DFT results

1. 15R-silicon carbide (space group R3m, No. 160), sheared by +0.75% between the [11-20] and [1-100] axes: AK13 reciprocal of the direction-averaged inverse hole effective mass 0.796 mₑ; vs observed: unstrained SiC (α, hexagonal, P63mc): hole mass 1 m_e
2. C34H16 (space group P21/c), -1.5% biaxial strain in the (001) plane: r²SCAN+rVV10 average volume per atom 9 A^3/atom; vs observed: unstrained C34H16 (P21/c): volume 9.23 Å³/atom (100 K, diffraction)